Simulation summary

We ran hybrid DFT (HSE06) on Cu2 In2 S1 Se3 (C2, no. 5) and found that its theoretical minimum direct band gap is 0.88 eV and its theoretical band gap with SOC is 0.82 eV. Experimentally, CuInS0.5Se1.5 (alloy, I-42d) has a band gap of 1.0 eV (film, spray pyrolysis). Experimentally, CuInSe1.5S0.5 (alloy, I-42d) has a band gap of 1.1 eV (film, 295 K, optical transmission).